Calculated properties

LDA gives TlKCl₂ (P-3m1) a calculated band gap of 3.35 eV. r²SCAN predicts that ordered InP₀.₈As₀.₂ (R3m) has a lattice constant a of 4.204 Å, a lattice constant c of 51.50 Å, a density of 4.886 g/cm³, a mean distance to the nearest neighbour of 2.564 Å, a shortest distance from As to its first shell of neighbours of 2.605 Å and a longest distance from As to its first shell of neighbours of 2.637 Å. PET-OMat-S (machine-learned potential) gives ordered Ga₀.₅Al₀.₅P (R3m) ([0001], [1-100] shear strain component = +1.2%) an energy relative to the unstrained cell of 0.369 meV/atom and a shear stress of 0.461 GPa. r²SCAN predicts that zinc-blende ZnO has a calculated smallest direct gap of 1.096 eV. When it is measured, the band gap is 3.27 eV (zinc blende). CHGNet 0.3.0+D3(BJ) (machine-learned potential) predicts that wurtzite CdS (biaxial ε_∥ = +2%, (0001) plane) has a lowest optical phonon at the zone centre (negative if imaginary) of 37.95 cm⁻¹. GGA-PBEsol gives Pb₃Si (P-4m2) an elastic Debye temperature of 111.6 K. GGA-PBE predicts that In5N2Sb3 (I-4m2) has a formation energy of 0.26 eV/atom. TPSS gives Ti₂CN (Pmmm) (Pmmm-type ordering) a density of states within about 0.4 eV of the Fermi level of 0.319 states/eV per atom. GGA-PBE gives SnWS₄ (P2/m) a calculated band gap of 0.00 eV. rev-vdW-DF2 gives BiAgNF (P3m1) a calculated band gap of 1.10 eV. HSE06@PBE gives Zr₃Si₅C₈ (P-4) (under biaxial strain of +1.5% in the (100) plane, other dimensions fixed) a calculated band gap of 1.20 eV. r²SCAN gives Co (Fm-3m) a volume of 10.8 Å³/atom. In the lab, it shows a volume of 11.17 Å³/atom (diffraction). GGA-PBEsol predicts that SnTiBa₂O₆ (Amm2) (under uniaxial strain of +2.4% in the [100] direction, other dimensions fixed) (remark: without LO-TO splitting) has a highest zone-center phonon frequency of 652 cm-1. HSE06@PBE predicts that WMoO6 (P21/m) (+2% biaxial strain in the (001) plane) has a calculated smallest direct gap of 1.747 eV. LDA predicts that Ni₅PtFe₂ (P4/mmm) has a density of states within about 0.2 eV of the Fermi level of 0.894 states/eV per atom, a spin polarisation near the Fermi level of -58.90 % and a largest spin moment on one atom of 2.813 μB. GGA-PBEsol predicts that Ti₄MoZr₃Si₈ (Pmm2) has a density of states within about 0.4 eV of the Fermi level of 0.603 states/eV per atom. r²SCAN predicts that Sn₂Ba₃ (P4₃2₁2) (uniaxial strain ε = -0.5% along [001]) (remark: doubtful: the k-points may have missed a band edge, or a crossing of bands) has a calculated band gap of 0.64 eV. r²SCAN predicts that corundum-type Ga₂O₃ has a calculated band gap of 3.43 eV. Experiment gives it a band gap of 5.1 eV (α, corundum). GGA-PBE predicts that VTiO₄ (Pc) (uniaxial strain ε = +1% along [001]) has a density of states within about 0.4 eV of the Fermi level of 0.345 states/eV per atom, a spin polarisation near the Fermi level of 89.98 %, a largest spin moment on one atom of 0.751 μB, an energy relative to the unstrained cell of 0.609 meV/atom and a uniaxial stress, positive in tension of 1.990 GPa. r²SCAN predicts that costibite CoSbS (Pmn21) (-3% biaxial strain in the (100) plane) has an energy relative to the unstrained cell of 27.30 meV/atom and a mean in-plane stress, positive in tension of -8.914 GPa. PET-OMAD-S (machine-learned potential) gives ordered Ge₀.₇Si₀.₃ (R3m) (uniaxial strain ε = -3% along [11-20]) an energy relative to the unstrained cell of 7.429 meV/atom and a uniaxial stress, positive in tension of -3.668 GPa. GGA-PBEsol predicts that ordered Mg₀.₅Zn₀.₅O (P-4m2) (4 GPa) has a lowest optical phonon at the zone centre (negative if imaginary) of 178.7 cm⁻¹, a mean electronic relative permittivity of 3.761 and a long-wavelength refractive index (mean over directions) of 1.939. GGA-PBE gives Ag₂S (Cmcm) (biaxial ε_∥ = -0.8%, (001) plane) a calculated band gap of 1.09 eV. Experimentally, unstrained Ag2S (α) has a band gap of 1.0 eV (approximate). PBE+D3(BJ) gives BiTe (P-3m1) (biaxial ε_∥ = +1.6%, (0001) plane) a volume of 34.2 Å³/atom. In the lab, unstrained BiTe (P-3m1) shows a volume of 33.89 Å³/atom (diffraction). GGA-PBE gives Ti₂PbBaO₆ (Pmm2) (biaxial ε_∥ = -1.5%, (100) plane) (remark: doubtful) a hole mass (harmonic mean over directions) of 1.471 m_e. PW91 predicts that Hg₃S₂Se (P3m1) (remark: doubtful: it includes the strain energy of another functional's geometry) has a formation energy of -0.20 eV/atom. GGA-PBEsol gives MgO (P4₂/mnm) (uniaxial strain ε = -2% along [001]) a hole mass (harmonic mean over directions) of 1.978 m_e, an energy relative to the unstrained cell of 2.010 meV/atom and a uniaxial stress, positive in tension of -2.603 GPa. GGA-PBEsol predicts that W (remark: doubtful) has a density of states within about 0.2 eV of the Fermi level of 0.467 states/eV per atom. LDA predicts that SnGe3TeSe3 (Pm) (+2.4% biaxial strain in the (001) plane, other dimensions held) has a mean electron effective mass of 0.22 m_e. r²SCAN predicts that ordered In₀.₇₅Al₀.₂₅P (Cm) (uniaxial strain ε = -0.8% along [001]) has an energy relative to the unstrained cell of 0.501 meV/atom and a uniaxial stress, positive in tension of -0.810 GPa. GGA-PBEsol predicts that Sn₂Li₇ (Cmmm) (uniaxial strain ε = +1% along [010]) has a density of states within about 0.4 eV of the Fermi level of 0.167 states/eV per atom, an energy relative to the unstrained cell of 0.196 meV/atom and a uniaxial stress, positive in tension of 0.597 GPa. r²SCAN gives V₃TiO₈ (P2/m) (5 GPa) a net magnetic moment of 0.25 μB/atom.